{"compound": "orthorhombic LuLa3Se6", "space_group": "Pnnm", "system": "r2SCAN+rVV10 optimized structure", "expt.": "band gap 1.26 eV (powder, diffuse reflectance)", "method": "HSE06 with spin-orbit coupling", "calculated smallest valence-to-conduction band separation at the same k-point [eV]": 0.92}
{"compound": "α-dysprosium sesquisulfide", "system": "based on the r2SCAN crystal structure", "expt.": "band gap 1.77 eV (orthorhombic)", "method": "DD-r²SCANH", "remark": "4f levels left out", "calculated smallest valence-to-conduction band separation at the same k-point [eV]": 1.80}
{"compound": "orthorhombic Ga2Ru", "space_group": "Fddd", "method": "DFT (r2SCAN)", "calculated smallest valence-to-conduction band separation at the same k-point [eV]": 1.13}
{"compound": "monoclinic Ta2K3AsS11", "space_group": "Cc", "expt.": "optical gap 2.21 eV (powder, electronic absorption spectroscopy)", "method": "vdW-DF3-opt2", "calculated smallest valence-to-conduction band separation at the same k-point [eV]": 1.81}
{"compound": "triclinic Ba2B10O17", "space_group": "P-1", "system": "based on the r2SCAN crystal structure", "method": "B3LYP", "remark": "it relaxed far from the starting structure", "calculated smallest valence-to-conduction band separation at the same k-point [eV]": 8.04}
{"compound": "orthorhombic thallium lead triiodide (TlPbI3)", "space_group": "Cmcm", "expt.": "band gap 2.3 eV", "method": "BLYP", "calculated smallest valence-to-conduction band separation at the same k-point [eV]": 2.24}
{"compound": "NaAsS2", "space_group": "P21/c", "system": "on the r2SCAN structure", "expt.": "band gap 2.23 eV", "method": "QSGW", "calculated smallest valence-to-conduction band separation at the same k-point [eV]": 3.03}
{"compound": "orthorhombic silver pyrovanadate (Ag4V2O7)", "space_group": "Pbca", "system": "based on the r2SCAN crystal structure", "method": "hybrid DFT (HSE06)", "calculated smallest valence-to-conduction band separation at the same k-point [eV]": 2.74}
{"compound": "cubic europium(II) titanate", "method": "hybrid DFT (HSE06)", "calculated smallest valence-to-conduction band separation at the same k-point [eV]": 0.62}
{"compound": "Tl6SeI4", "space_group": "P4/mnc", "expt.": "band gap 1.86 eV", "method": "vdW-DF2", "calculated smallest valence-to-conduction band separation at the same k-point [eV]": 1.64}
{"compound": "TlAsS2", "space_group": "P21/c", "expt.": "band gap 1.8 eV (lorandite)", "method": "r²SCANh", "calculated smallest valence-to-conduction band separation at the same k-point [eV]": 2.54}
{"compound": "cubic sodium bromate (NaBrO3)", "space_group": "P213", "method": "DFT (r2SCAN)", "calculated smallest valence-to-conduction band separation at the same k-point [eV]": 5.14}